Formula & Space group & System & Theory & Volume [Å³/atom] & experimental value \\
\hline
NiTeO & P4/nmm & - & PBEsol & 17.6 & - \\
AlLaGe & I4$_{1}$md & - & HSE06 & 23.3 & volume 23.23 Å³/atom (diffraction) \\
ZrHfSe$_{3}$Te & P3m1 & [1$\bar{1}$00] axis strained uniaxially by -1.5% & rVV10 & 27.0 & - \\
SiO$_{2}$ & C2/m & - & PBEsol & 8.2 & SiO2 (P3221): volume 13.03 Å³/atom (diffraction) \\
NbPbNO$_{2}$ & I4cm & - & SevenNet-0 (machine-learned potential) & 14.2 & - \\
SnV$_{3}$N & Pm$\bar{3}$m & - & PBEsol & 12.6 & - \\
MgIn2Se3S & P1 & - & LDA & 26.4 & - \\
TaGeP & P4/nmm & - & PET-MAD-S 1.6 (machine-learned potential) & 15.9 & - \\
W$_{2}$Ti & Fd$\bar{3}$m & - & SevenNet-l3i5 (machine-learned potential) & 17.4 & - \\
SnCu$_{2}$BeTe$_{4}$ & I$\bar{4}$2m & - & PBEsol & 26.3 & - \\
TiPd & P4/nmm & - & r2SCAN+SOC & 15.7 & TiPd (Pm-3m): volume 16.08 Å³/atom (diffraction) \\
RuWTa$_{2}$ & Fm$\bar{3}$m & - & HSE06 & 16.1 & - \\
Ru$_{2}$Mo$_{3}$Cr & R$\bar{3}$m & under biaxial strain of +2.4% in the (11$\bar{2}$0) plane & MACE-MPA-0 (machine-learned potential) & 14.9 & - \\
ZrLa$_{2}$CaO$_{6}$ & R3 & - & MACE-MPA-0+D3(BJ) (machine-learned potential) & 15.1 & - \\
orthorhombic PtSi & Pnma & - & PBEsol & 14.9 & volume 14.95 Å³/atom (diffraction) \\
Cu$_{2}$ScYTe$_{4}$ & P2/m & - & r²SCAN & 27.3 & - \\
Nb2VAu2 & Fmmm & - & PET-OMAD-S (machine-learned potential) & 16.4 & - \\
BaSrIn$_{2}$N$_{2}$ & Imma, No. 74 & - & SG4 & 21.7 & - \\
AuBr$_{3}$ & P$\bar{1}$ & at p = 1.5 GPa & rVV10 & 28.3 & AuBr3 (P21/c) at ambient pressure: volume 30.66 Å³/atom (diffraction) \\
PbGeSi$_{6}$ & Cm & - & PBEsol & 22.3 & - \\
ZnRh$_{2}$Pt & Cmmm & - & HSE12 & 13.9 & - \\
CdRh$_{3}$ & P6$_{3}$/mmc & - & PET-MAD-S 1.6 (machine-learned potential) & 15.0 & - \\
ε-Ti2N & P42/mnm & - & PBEsol & 12.0 & volume 12.37 Å³/atom (diffraction) \\
MgGe$_{2}$O$_{5}$ & Cmcm & - & LDA & 10.4 & - \\
AgAuPdLa & R3m & - & r2SCAN+SOC & 22.3 & - \\
YScIn2N4 & C2/m & - & r²SCAN & 12.8 & - \\
TiP$_{2}$O$_{6}$F$_{2}$ & P$\bar{3}$ & - & r2SCAN+D3(BJ) & 12.8 & - \\
SnSrC & P4/nmm & - & rVV10 & 23.7 & - \\
Ba2Rh2Zn & R-3m & - & HSE06 & 33.6 & - \\
ZrCaSb & P4/nmm & - & r²SCAN & 26.8 & - \\
AlIrMoW & F$\bar{4}$3m & - & PBEsol & 14.7 & - \\
NbMoTi$_{2}$C$_{4}$ & P4mm & - & PET-MAD-S 1.6 (machine-learned potential) & 10.5 & - \\